Computed values

| compound | symmetry | case | method | result | experiment |
|---|---|---|---|---|---|
| ZnGa₂SiAs₄ | #121 | +2% biaxial strain in the (100) plane | HSE06 | computed Eg^dir 1.343 eV; strain-induced change in total energy 6.729 meV per atom; average in-plane normal stress (+ tensile, − compressive) 2.357 GPa | - |
| K3NaO2 | P-4m2 | - | r2SCAN | computed Eg^dir 2.257 eV | - |
| MgAs₂O₆ | #162 | - | r2SCAN0 | computed Eg^dir 6.756 eV | - |
| Ba2Sr2P2O | I4/mmm | +1% biaxial strain in the (001) plane | PBEsol | computed Eg^dir 0.526 eV | - |
| Pb₃GeO₆ | #148 | - | M11 | computed Eg^dir 6.656 eV | - |
| BeGeN₂ | #122 | - | HSE06 | computed Eg^dir 4.527 eV | BeGeN2 (Pmc21): band gap = 4.9 eV (powder, diffuse reflectance) |
| Ag₂ZnSnSe₃S | #8 | - | HSE06 | computed Eg^dir 0.812 eV; directional harmonic mean hole mass ⟨1/mh*⟩⁻¹ 0.276 mₑ | - |
| Ra₃SrSe₄ | #65 | - | LDA | computed Eg^dir 1.832 eV | - |
| K₃SbS₃ | #160 | - | LDA | computed Eg^dir 2.526 eV | - |
| LiTiPdAl | F-43m | on the lattice of LiZrPdAl | PBEsol | computed Eg^dir 1.065 eV | - |
| MgCdZnS₃ | #44 | - | HISS+SOC | computed Eg^dir 3.558 eV | - |
| AgIn₂PS₂ | #119 | on the lattice of AgIn2AsS2 | evGW0@r2SCAN | computed Eg^dir 0.951 eV | - |
| CdLa₂SiO₆ | #148 | on the lattice of MgLa2SiO6 | SCAN0 | computed Eg^dir 7.344 eV | - |
| CuAgGa₂Se₂Te₂ | #1 | - | HSE06 | computed Eg^dir 1.218 eV | - |
| BaY₂O₄ | #227 | - | LDA (VWN) | computed Eg^dir 3.578 eV | - |
| 8H-ZnS | - | - | mBJ | computed Eg^dir 3.749 eV | band gap = 3.83 eV (8H) |
| KBiS₂ | #164 | - | DSH | computed Eg^dir 2.652 eV | KBiS2 (alloy, Fm-3m): band gap = 1.23 eV (diffuse reflectance) |
| Au2InGaSeTe3 | P1 | at 6 GPa | TASK | computed Eg^dir 1.112 eV | - |
| KMg₂Cd₂As₃ | #166 | - | mBEEF | computed Eg^dir 0.559 eV | - |
| BiNbO₄ | #5 | - | optB88-vdW | computed Eg^dir 3.150 eV | BiNbO4 (P-1): optical gap = 3.36 eV (at an unstated temperature, by diffuse reflectance, on a polycrystal) |
| CuInGeTe₃Se | #1 | - | PBEsol | computed Eg^dir 0.314 eV | - |
| GaBP2 | P3m1 | +2.4% biaxial strain in the (10-10) plane, other dimensions held | sX-LDA | computed Eg^dir 1.247 eV | - |
| AsOF | Pna21 | - | evGW0@PBEsol | computed Eg^dir 6.962 eV | - |
| ordered InTa₀.₅Nb₀.₅O₄ | #3 | +1.5% biaxial strain in the (010) plane | HSE06 | computed Eg^dir 5.017 eV | - |